Computed values

| compound | symmetry | functional | result | experiment |
|---|---|---|---|---|
| RbZn₄As₃ | P4/mmm, tetragonal | r2SCAN+rVV10 | computed electronic band gap 0.31 eV | band gap = 0.58 eV (polycrystal, Arrhenius fit of intrinsic resistivity above 595 K) |
| Cs₂TlBiF₆ | Fm3̄m, cubic | r2SCAN+rVV10 | E_form -2.63 eV/atom | - |
| TeS2 | C2 | r²SCAN | atomic volume 29.4 Å3/atom | - |
| CsGaSCl₂ | Immm, orthorhombic | r²SCAN | crystal density 3.00 g/cm3; cohesion energy 3.39 eV/atom | - |